DFT results

With HSE06, we obtain for Ra2SrCaBr8 (C2/m) (+3% [010] uniaxial strain) a calculated minimum vertical band gap of 5.290 eV, a total energy per atom referenced to zero strain of 1.311 meV atom⁻¹ and a uniaxial stress (tension positive) of 0.403 GPa.
Experimentally, ZrO2 (monoclinic, P21/c) at ambient pressure has a smallest direct gap of 5.3 eV (electron energy loss spectroscopy). With N12, we obtain for anatase-type zirconia (P = 12 GPa) a calculated minimum vertical band gap of 4.379 eV.
With DD-r2SCANH, we obtain for Al3P2As (Imm2) a calculated minimum vertical band gap of 2.498 eV.
With optPBE-vdW, we obtain for Cd4STe3 (R3m) (remark: doubtful: the gap is so narrow that the bands may be crossed or inverted) a calculated minimum vertical band gap of 0.140 eV.
Measurements on unstrained InSb (cubic, F-43m) find a band gap of 0.18 eV (300 K). Calculations on indium antimonide (InSb) (+1% isotropic strain within the (001) plane) with TASK yield a calculated minimum vertical band gap of 0.231 eV.
With HSE06, we obtain for Ba2AlAsO6 (Fm-3m) a calculated minimum vertical band gap of 2.423 eV.
Calculations on Sr2CaPbTe4 (P2/m) (+1.5% [001] uniaxial strain) with GW (G0W0 from r2SCAN) yield a calculated minimum vertical band gap of 3.077 eV.
Calculations on Br2ICl (C2/m) (+3% isotropic strain within the (001) plane) with r2SCAN+D3(BJ) (remark: doubtful: it relaxed to a cell whose proportions differ from the given one's by over 8%) yield a calculated minimum vertical band gap of 1.339 eV.
With rVV10, we obtain for PbGeCl2I2 (P-1) (lattice parameters set to SnPbCl2I2 values) a calculated minimum vertical band gap of 2.292 eV.
With PBEsol, we obtain for MgCdHg2S4 (Cm) a calculated minimum vertical band gap of 0.440 eV.
When LiGaSe2 (I-42d) is measured, the band gap is 3.4 eV (powder, optical band gap). With HSE06, we obtain for LiGaSe2 (I-42d) a calculated minimum vertical band gap of 3.183 eV.
Calculations on BaScAgS2Se (Cmcm) with r2SCAN+D3(BJ)-ATM+SOC yield a calculated minimum vertical band gap of 1.471 eV.
When unstrained BaTiO3 (tetragonal, P4mm) is measured, the smallest direct gap is 3.13 eV (single crystal, 298 K, from k^2 extrapolation, optical absorption edge). With TPSS, we obtain for rhombohedral BaTiO3 (R3m) (-0.8% biaxial strain in the (11-20) plane) a calculated minimum vertical band gap of 2.002 eV.
Measurements on SrCd2P2 (P-3m1) find a band gap of 1.29 eV (a direct gap, at 298 K, by photoluminescence, on a powder). Calculations on SrCd2P2 (P-3m1) with r2SCAN-L yield a calculated minimum vertical band gap of 1.051 eV.
Measurements on unstrained GeO2 (rutile, P42/mnm) find a band gap of 4.68 eV (10 K, optical absorption). With TPSSh, we obtain for tetragonal germanium dioxide (biaxially strained by -2.25% in the (110) plane, cell otherwise fixed) a calculated minimum vertical band gap of 3.730 eV.
With PBEsol+SOC, we obtain for Na3Li3TePo2 (Imm2) (+1.5% [001] uniaxial strain) a calculated minimum vertical band gap of 1.112 eV.